Simulation summary

| formula | space group | experiment | method | cell volume per atom [Å³/atom] |
|---|---|---|---|---|
| trigonal Pb1 Se1 Te1 Zn1 | #156 | - | r²SCAN+D3(BJ) | 31.4 |
| monoclinic Ac1 Bi1 Cs1 K1 Te4 | #10 | - | PBEsol | 41.0 |
| tetragonal Al3 Ni1 Pt1 Rh1 | #139 | - | PBEsol | 13.1 |
| orthorhombic Li1 Na1 Te1 | #62 | volume = 25.07 Å³/atom (diffraction) | PBEsol | 24.0 |